Computed values

Formula & Symmetry & Case & observed & Functional & Remark & Bulk modulus K [GPa] \\
\hline
RbInH4 & I-4m2 & - & - & GGA-PBEsol & - & 10 \\
Cu2GaAlO4 & C2/m & - & - & GGA-PBE & doubtful & 158 \\
rutile (TiO2) & - & - & bulk modulus 216 GPa (rutile, 298 K) & rigid-ion Morse (force field) & - & 227 \\
GaBAs2 & P3m1 & - & - & GGA-PBEsol & - & 92 \\
LaYGa2O6 & P4/mmm & using the LaYAl2O6 cell parameters & - & GGA-PBE & - & 261 \\
TiWMoAl & F-43m & - & - & SevenNet-l3i5 (machine-learned potential) & - & 188 \\
SrCaTe2 & P4/mmm & - & - & rVV10 & - & 37 \\
BC8 Si & - & - & bulk modulus 117 GPa (Si-III (bc8), pressure derivative fixed at 5, compression) & PET-MAD-S 1.6 (machine-learned potential) & - & 86 \\
CoPt3Ni2Cu6 & Pmm2 & - & - & PET-OMat-S (machine-learned potential) & - & 173 \\
NbCo2Al & P4/mmm & - & - & GGA-PBE & - & 194 \\
Mn9PtNi2 & P4/mmm & - & - & PET-OMat-S (machine-learned potential) & not the ground state & 147 \\
NaKHgTe2 & P-4m2 & - & - & PET-OMAD-S (machine-learned potential) & - & 24 \\
InTe & P63/mmc & - & InTe (I4/mcm): bulk modulus 28.7 GPa (high-pressure diffraction) & GGA-PBE & - & 40 \\
Al2Pt & Fm-3m & using the Al2Cu cell parameters & - & GGA-PBEsol & - & 198 \\
ScBiGa2O6 & R3 & - & - & GGA-PBE & - & 134 \\
bcc Fe & - & - & bulk modulus 173 GPa (α, bcc, single crystal, 298 K, derived from measured single-crystal elastic constants) & EAM (force field) & - & 166 \\
Pt4AuCuSn2 & Amm2 & - & - & PET-OMat-S (machine-learned potential) & - & 155 \\
InGa2NAs2 & P3m1 & - & - & SevenNet-l3i5 (machine-learned potential) & - & 63 \\
Bi5SbSe3Te3 & P3m1 & - & - & r2SCAN+rVV10 & - & 34 \\
LiMgBi & P4/nmm & - & - & r²SCAN & - & 37 \\
HgZnS2 & P3m1 & - & - & GGA-PBE & - & 57 \\
AgBiAsI & R3m & - & - & LDA & - & 49 \\
Cu6S4SeTe & P3m1 & - & - & MACE-MPA-0 (machine-learned potential) & - & 66 \\
HfPtSe4 & P2/m & - & - & PET-OMat-S+D3(BJ) (machine-learned potential) & - & 26 \\
AuGaAl & F-43m & - & - & SevenNet-l3i5 (machine-learned potential) & - & 84 \\
WC-type MoP & - & - & bulk modulus 213 GPa (WC-type hexagonal, powder, 300 K, high-pressure synchrotron XRD) & PET-MAD-S 1.6 (machine-learned potential) & - & 196 \\
Al2NiAg & R3m & - & - & EAM (force field) & doubtful: it relaxed to a cell whose proportions differ from the given one's by over 8% & 107 \\
BaTiO3 & Pm-3m & using the SrTiO3 cell parameters & unstrained BaTiO3 (cubic perovskite, Pm-3m): bulk modulus 200 GPa & SevenNet-0 (machine-learned potential) & - & 218 \\
half-Heusler YNiBi & F-43m & - & - & PET-OMat-S (machine-learned potential) & - & 81 \\
PbGeCSi & R3m & - & - & SevenNet-l3i5 (machine-learned potential) & - & 77 \\
Fe2PtNi5 & P4/mmm & - & - & PET-OMat-S (machine-learned potential) & - & 124 \\
La3TiAl2O9 & P4/mmm & - & - & MACE-MPA-0 (machine-learned potential) & - & 199 \\